Computed values

Zr2BS in R-3m / DFT-r2SCAN / volume 16.5 Å³/atom
CeSnI6 in P-31c / r2SCAN+rVV10 / volume 42.1 Å³/atom
PHF4 in Cmcm / r2SCAN+D4 / volume 12.2 Å³/atom
cesium tetrachloropalladate(II) (Cs2PdCl4) in P4/mmm / DFT-PBE / volume 39.4 Å³/atom; vs experimental value: volume 36.76 Å³/atom (diffraction)
LiVN2 in R-3m / r2SCAN+rVV10 / volume 8.7 Å³/atom
Hf2NbCo3 in P-3m1 / DFT-r2SCAN / volume 15.4 Å³/atom
Ba2PbTiO5 in P4mm / r2SCANh / volume 15.6 Å³/atom
CaMgU2O8 in C2/m / DFT-r2SCAN / volume 13.6 Å³/atom